formula; symmetry; functional; remark; result; observed
Ba₂MnTeO₆; Fm3̄m; r2SCAN+U; -; "largest atom-resolved magnetic moment 4.22 μB; Js 0.00 T; ferromagnetic stabilization energy relative to the lowest competing magnetic order -31 meV per magnetic atom"; ordered moment = 4.34 μB (for Mn, 2.1 K, neutron powder diffraction)
Gd3SbO7; Cmcm; DFT (r2SCAN); the magnetic order is undecided; "largest atom-resolved magnetic moment 6.88 μB; Js 0.00 T; ferromagnetic stabilization energy relative to the lowest competing magnetic order -3 meV per magnetic atom"; -
MgRuO₄; Cmcm; DFT (r2SCAN); -; "largest atom-resolved magnetic moment 0.76 μB; Js 0.00 T; ferromagnetic stabilization energy relative to the lowest competing magnetic order -12 meV per magnetic atom"; -
BaV4O9; P2/c; r2SCAN+U; -; "largest atom-resolved magnetic moment 0.78 μB; Js 0.00 T; ferromagnetic stabilization energy relative to the lowest competing magnetic order -2.5 meV per magnetic atom"; -
Y3Al3V2O12; Ia-3d; r2SCAN+U; the magnetic order is undecided; "largest atom-resolved magnetic moment 1.56 μB; Js 0.21 T; ferromagnetic stabilization energy relative to the lowest competing magnetic order 0.0 meV per magnetic atom"; -
cubic perovskite RbMnF₃; -; r2SCAN+U; -; "largest atom-resolved magnetic moment 4.26 μB; Js 0.00 T; ferromagnetic stabilization energy relative to the lowest competing magnetic order -29 meV per magnetic atom"; -
V₄O₅(PO₄)₂; P1; r2SCAN+U; -; "largest atom-resolved magnetic moment 0.82 μB; Js 0.23 T; ferromagnetic stabilization energy relative to the lowest competing magnetic order 2 meV per magnetic atom"; -
Fe₉Ga; P4/mmm; DFT (r2SCAN); -; "largest atom-resolved magnetic moment 2.85 μB; Js 2.30 T; absolute value of the spin polarization at EF 48 %; ferromagnetic stabilization energy relative to the lowest competing magnetic order 9 meV per magnetic atom"; -
B2 CoAl; -; DFT (r2SCAN); -; "largest atom-resolved magnetic moment 0.59 μB; Js 0.00 T; absolute value of the spin polarization at EF 0.00 %; ferromagnetic stabilization energy relative to the lowest competing magnetic order -21 meV per magnetic atom"; -
Zr4MnCu; P4/mcc; DFT (r2SCAN); -; "largest atom-resolved magnetic moment 3.07 μB; Js 0.00 T; absolute value of the spin polarization at EF 0.00 %; ferromagnetic stabilization energy relative to the lowest competing magnetic order -116 meV per magnetic atom"; -
Ca₂NiTeO₆; P2₁/c; r2SCAN+U; -; "largest atom-resolved magnetic moment 1.71 μB; Js 0.00 T; ferromagnetic stabilization energy relative to the lowest competing magnetic order -5 meV per magnetic atom"; -
TiPo; P6₃/mmc; DFT (r2SCAN); -; "largest atom-resolved magnetic moment 1.55 μB; Js 0.00 T; absolute value of the spin polarization at EF 0.00 %"; -
V9Te8; P1; r2SCAN+rVV10; -; "largest atom-resolved magnetic moment 2.15 μB; Js 0.00 T; absolute value of the spin polarization at EF 0.00 %"; -
Sm2MnTiO6; P21/c; DFT (r2SCAN); 4f moments left out; "largest atom-resolved magnetic moment 4.09 μB; Js 0.00 T; ferromagnetic stabilization energy relative to the lowest competing magnetic order -4 meV per magnetic atom"; -
Fe₅Co₄Ge; R3̄m; DFT (r2SCAN); -; "largest atom-resolved magnetic moment 2.98 μB; Js 2.04 T; absolute value of the spin polarization at EF 41 %; ferromagnetic stabilization energy relative to the lowest competing magnetic order 51.3 meV per magnetic atom"; -
Ti2CuSb3; P-4m2; DFT (r2SCAN); the magnetic order is undecided; "largest atom-resolved magnetic moment 0.17 μB; Js 0.04 T; absolute value of the spin polarization at EF 15 %; ferromagnetic stabilization energy relative to the lowest competing magnetic order 0.0 meV per magnetic atom"; -